Calculated properties

- AlSb (F-43m), +1.5% biaxial strain in the (110) plane, other dimensions held: AM05 calculated direct band gap 1.162 eV [observed: unstrained AlSb (zincblende, F-43m): smallest direct gap = 2.22 eV (298 K, electroreflectance)]
- MgZn3O4 (P3m1), +2.25% uniaxial strain along [0001], other dimensions held: mBEEF calculated direct band gap 1.835 eV [observed: Mg0.25Zn0.75O (alloy, wurtzite, P63mc): band gap = 3.8 eV (film, 300 K, optical absorption)]
- AlSc2N3 (Immm, #71), -1.5% strain applied along the [001] axis: HSE06 hybrid DFT calculated direct band gap 2.898 eV, ΔE vs. the undeformed cell 3.428 meV/atom, σ_uniaxial (tensile > 0) -6.942 GPa
- KAgCu2Br4 (I222): DFT-LDA calculated direct band gap 2.155 eV